Ge2Si3 (space group No. 8), -3% biaxial strain in the (010) plane / PBEsol / lattice parameter along the a axis 12.59 Å / b 3.988 Å / unit-cell parameter c 9.295 Å / D_calc 3.757 g/cm3 / nearest-neighbor distance averaged over all atoms 2.332 Å / minimum distance from Si to its nearest neighbors 2.304 Å
Ge3Zr2HfO9 (space group No. 164) / PBE / E_f -2.23 eV/atom
SiO2 (space group Cc), +1% uniaxial strain along [010] / PBEsol+D3(BJ) / volume per atom 13.2 Å^3/atom; vs lab value: unstrained SiO2 (Cc): volume = 14.65 Å³/atom (diffraction)
WMo3Se2Te6 (space group P-6m2) / PBEsol / hole conductivity effective mass (directional harmonic mean) 1.389 m0
GeBi2S2Te2 (space group No. 160), at 1.5 GPa / rVV10 / ΔV/V0 -3.587 %
TaMo3S8 (space group No. 187), -1.5% biaxial strain in the (0001) plane / r2SCAN+D3(BJ) / volume per atom 17.8 Å^3/atom
B2 AgZn, +1.5% uniaxial strain along [110] / PBEsol (remark: doubtful: the k-mesh, or the interpolation on it, may be too coarse) / D_calc 9.514 g/cm3 / nearest-neighbor distance averaged over all atoms 2.699 Å / minimum distance from Ag to its nearest neighbors 2.699 Å / maximum first-shell Ag–neighbour separation r_max 2.699 Å / average strain perpendicular to the loading direction -0.687 %
NbN (space group No. 189) / LDA / electronic density of states near the Fermi level (within about 0.2 eV) 0.149 states/eV per atom
Fe7Pd (space group No. 65), -1% uniaxial strain along [100] / CHGNet 0.3.0 (machine-learned potential) / volume per atom 12.3 Å^3/atom
Sr2ZrNbO6 (space group No. 123) / SevenNet-l3i5 (machine-learned potential) / volume per atom 14.2 Å^3/atom
Zn2Cd2Se3Te (space group P3m1) / PBE (remark: doubtful: it includes the strain energy of another functional's geometry) / E_f -0.58 eV/atom
LiScBr4 (space group No. 65) / r²SCAN (remark: doubtful) / me* 1.52 m0
La2NiO4 (space group No. 69), +1.5% shear strain between [110] and [001] / PBE / me* 0.59 m0
MoTe2, two-dimensional crystal / PBEsol / lattice parameter along the a axis 3.490 Å / nearest-neighbor distance averaged over all atoms 2.706 Å / thickness between the outermost atoms 3.611 Å
PbGeSb2TeSe4 (space group Cm) / r²SCAN (remark: doubtful: the gap is so narrow that the bands may be inverted) / hole conductivity effective mass (directional harmonic mean) 0.177 m0
ScGaN2 (space group No. 12), +1% biaxial strain in the (001) plane / LDA / volume per atom 10.3 Å^3/atom
Be3ZnO4 (space group No. 38), +0.75% uniaxial strain along [010] / GW (G0W0 from PBE) / computed direct band gap 5.886 eV
BiVO2Se2 (space group No. 187) / LDA / net magnetic moment μ 0.04 Bohr magnetons per atom
Ga3Al2PAs4 (space group No. 160) / PBE (remark: without LO-TO splitting) / maximum zone-center phonon frequency (no LO-TO splitting) 368 1/cm
Ni4GeSi3 (space group No. 6) / MACE-MPA-0 (machine-learned potential) (remark: without LO-TO splitting) / maximum zone-center phonon frequency (no LO-TO splitting) 359 1/cm
Ga4SeTe5 (space group No. 8), at 4 GPa / r2SCAN+D3(BJ) / volume per atom 24.6 Å^3/atom
Co2Pt2PdNi (space group No. 12), +1% biaxial strain in the (001) plane, other dimensions held / WC / electronic density of states near the Fermi level (within about 0.2 eV) 1.132 states/eV per atom / electron spin polarization in an energy window around EF -60.08 % / maximum spin magnetic moment on a single atom 1.988 Bohr magnetons
NaMgP (space group P63mc) / HSE06@PBE / computed direct band gap 1.684 eV
Ga3AlN4 (space group Cm), +1% biaxial strain in the (100) plane / PET-MAD-S 1.6 (machine-learned potential) / volume per atom 11.3 Å^3/atom